DFT results

## Sr2RuZnO6 (C2/m, monoclinic)
WC results
mean atomic volume: 12 Å³ per atom

## Cs2Cd2SnTe4 (C2/m), -3% uniaxial strain along [100]
DFT (r2SCAN) results
mean atomic volume: 38 Å³ per atom

## PbSi3O8 (P2/m, monoclinic)
PET-OMat-S (machine-learned potential) results
mean atomic volume: 9 Å³ per atom

## Mg3Ge2CN6 (C2/m)
DFT-PBEsol results
remark: doubtful: it relaxed to a cell whose proportions differ from the given one's by over 8%
mean atomic volume: 12 Å³ per atom

## CaCuGaAl2 (I4mm, tetragonal)
MS2 results
mean atomic volume: 19 Å³ per atom

## beta-MoNi4, biaxial ε_∥ = +3%, (001) plane
hybrid DFT (HSE06) results
mean atomic volume: 11 Å³ per atom
experiment: unstrained MoNi4 (I4/m): volume 11.66 Å³/atom (diffraction)

## Ba2BiTaO6 (C2/m)
DFT (r2SCAN) results
mean atomic volume: 16 Å³ per atom

## K2Na2ZrS3Se (Cm)
DFT (LDA) results
remark: doubtful: the cells may differ in a second way, such as a distortion that only some of them made, so their differences needn't come from the stated change
mean atomic volume: 33 Å³ per atom

## Co2IrZn (P4/mmm)
SevenNet-0 (machine-learned potential) results
mean atomic volume: 12 Å³ per atom

## chalcopyrite AgGaSe2, pressure: 3 GPa
MACE-MPA-0 (machine-learned potential) results
mean atomic volume: 24 Å³ per atom
experiment: AgGaSe2 (I-42d) at ambient pressure: volume 24.26 Å³/atom (diffraction)

## TiMo3 (Immm, orthorhombic)
EAM (force field) results
mean atomic volume: 16 Å³ per atom

## InAl3PAs3 (Pmm2), at 2 GPa
GFN1-xTB (tight binding) results
mean atomic volume: 22 Å³ per atom

## AgGaTe2 (I-42d)
MACE-MPA-0 (machine-learned potential) results
mean atomic volume: 32 Å³ per atom
experiment: volume 29.51 Å³/atom (diffraction)

## Cs2Sn2PSb (P3m1, trigonal)
DFT (r2SCAN) results
mean atomic volume: 38 Å³ per atom

## Mn2P (P4/nmm, tetragonal)
hybrid DFT (HSE06) results
remark: not the ground state; doubtful
mean atomic volume: 16 Å³ per atom
experiment: Mn2P (P-62m): volume 12.26 Å³/atom (diffraction)

## RhPd3 (I4/mmm, tetragonal)
DFT-PBEsol results
mean atomic volume: 14 Å³ per atom